GeSiN2O (space group P21), +1.5% biaxial strain in the (100) plane | DFT (PBE) | average volume per atom: 13.5 Å³ per atom
scandium bismuth oxide ScBiO3 (space group P63/mmc) | DFT (PBE) | average volume per atom: 15.6 Å³ per atom [experiment: ScBiO3 (C2): volume = 13.73 Å³/atom (diffraction)]
intermetallic AuCuSn2 (space group Pnnm), -1% uniaxial strain along [001] | DFT (PBE) | calculated energy gap: 0.00 eV
Mo6SbS8 (space group R-3), +3% biaxial strain in the (0001) plane | DFT (r2SCAN) | average volume per atom: 19.4 Å³ per atom
sodium titanium chromium oxide Na2Ti7Cr2O19 (space group C2/m) | DFT (r2SCAN) | largest local magnetic moment (spin contribution): 2.130 μB
ordered Mg0.75Cd0.25O (space group Pm-3m), at 6 GPa | TASK | calculated minimum direct band gap: 5.458 eV
potassium lutetium silver antimonide KLuAg8Sb4 (space group C2/m), at 4.5 GPa | DFT (PBE) | average DOS within approximately ±0.4 eV of the Fermi level: 0.198 states/eV per atom
sodium neodymium oxide NaNdO2 (space group I41/amd), on the lattice of NaGdO2 | MACE-MPA-0 (machine-learned potential) | lowest ω_opt(Γ) (< 0 if imaginary): 81.36 cm^-1
PtNiGeSi (space group Pm) | optB88-vdW | average DOS within approximately ±0.2 eV of the Fermi level: 0.369 states/eV per atom
scandium tantalum oxide ScTaO4 (space group P-4m2) | DFT (PBE) (remark: doubtful) | CBM effective mass: 0.69 m0
ordered AlAs0.5Sb0.5 (space group R3m) | DFT (PBEsol) | average volume per atom: 25.9 Å³ per atom
ordered In0.4Ga0.6P (space group R3m) | PET-OMat-S+D3(BJ) (machine-learned potential) | stiffness matrix element C44: 33.60 GPa | ν (Hill average): 0.276 | Vickers hardness (empirical model): 5.798 GPa | speed of sound (longitudinal, polycrystalline): 5.299 km s⁻¹ | S-wave velocity of the polycrystalline material: 2.947 km s⁻¹ | Debye temperature derived from elastic moduli: 347.1 K
silver gallium telluride AgGaTe2 (space group I-42d) | DFT (LDA) | calculated minimum direct band gap: 0.273 eV [experiment: band gap = 1.35 eV (chalcopyrite)]
Pb2NiSe2Te (space group P3m1) | vdW-DF-cx | average volume per atom: 24.7 Å³ per atom
YZrNO2 (space group Pmma) | DFT (PBEsol) | hole eff. mass (directional harmonic avg.): 0.490 m0
Ba3TiO5 (space group I4/mcm), -1% biaxial strain in the (110) plane | DFT (PBE) (remark: doubtful) | CBM effective mass: 1.13 m0
VSeTe, sheet, -1% biaxial strain in its plane | AM05 | net magnetic moment μ: 0.33 Bohr magnetons per atom
ordered Ta0.5Nb0.5N (space group Pmm2) | DFT (r2SCAN) | cell parameter a: 2.883 Å | unit-cell parameter b: 2.947 Å | c-axis lattice parameter: 10.21 Å | theoretical density: 11.56 g/cm3 | mean nearest-neighbour distance: 2.223 Å
ordered Sc0.5Ga0.5N (space group P4/mmm) | DFT (PBE) | formation energy per atom: -0.87 eV/atom
ordered W0.5Mo0.5S2 (space group P-6m2) | rVV10 | lowest ω_opt(Γ) (< 0 if imaginary): 27.45 cm^-1
Si4CGe3 (space group Pm), +3.6% uniaxial strain along [001], other dimensions held | DFT (LDA) | calculated energy gap: 0.00 eV
LiAgP2S6 (space group C2), -0.5% biaxial strain in the (010) plane | HSE06@PBE | calculated energy gap: 2.33 eV
ordered GaTe0.5Se0.5 (space group P3m1) | PBE+D3(BJ) (remark: doubtful: the gap is so narrow that the bands may be inverted) | CBM effective mass: 0.07 m0
ordered Zr0.25Ti0.75N (space group C2/m), -1.5% uniaxial strain along [001] | PET-MAD-S 1.6 (machine-learned potential) | average volume per atom: 10.2 Å³ per atom
MnVCS (space group P3m1) | DFT (PBEsol) | cell parameter a: 2.926 Å | c-axis lattice parameter: 11.33 Å | theoretical density: 5.928 g/cm3 | mean nearest-neighbour distance: 2.141 Å | shortest center-to-vertex distance in the C coordination polyhedron: 2.034 Å | longest C–neighbour distance in the first coordination sphere: 2.125 Å
InBNAs (space group R3m), on the lattice of InBNP | DFT (PBE) (remark: without LO-TO splitting) | top zone-centre optical mode: 979 cm^-1
sodium manganese chloride Na2MnCl4 (space group Pbam), spins ferromagnetic | DFT (PBE) | cell parameter a: 6.953 Å | unit-cell parameter b: 12.02 Å | c-axis lattice parameter: 3.865 Å | theoretical density: 2.495 g/cm3 | mean nearest-neighbour distance: 2.619 Å [experiment: Na2MnCl4 (Pbam): a = 6.93, b = 11.86, c = 3.86 Å (diffraction, on the paper's own axes); Na2MnCl4 (Sr2PbO4 type, Pbam): density = 2.53 g/cm³ (single crystal, flotation in toluene)]
cadmium cobalt fluoride CdCoF4 (space group Cmmm) | DFT (PBEsol) (remark: without LO-TO splitting) | top zone-centre optical mode: 479 cm^-1
iridium platinum silicide IrPtSi2 (space group Pmn21), +0.5% uniaxial strain along [100] | PET-OMAD-S (machine-learned potential) | average volume per atom: 14.5 Å³ per atom
calcium hafnium ruthenium oxide Ca2HfRuO6 (space group C2/m) | vdW-DF2 | average DOS within approximately ±0.2 eV of the Fermi level: 0.369 states/eV per atom | spin polarization around the Fermi energy: -99.93 % | largest local magnetic moment (spin contribution): 1.375 μB
Al2PN (space group P-4m2) | DFT (r2SCAN) | average volume per atom: 14.8 Å³ per atom
Sn (space group I4/mmm) | RPBE+SOC | average volume per atom: 40.3 Å³ per atom [experiment: Sn (I41/amd): volume = 27.05 Å³/atom (diffraction)]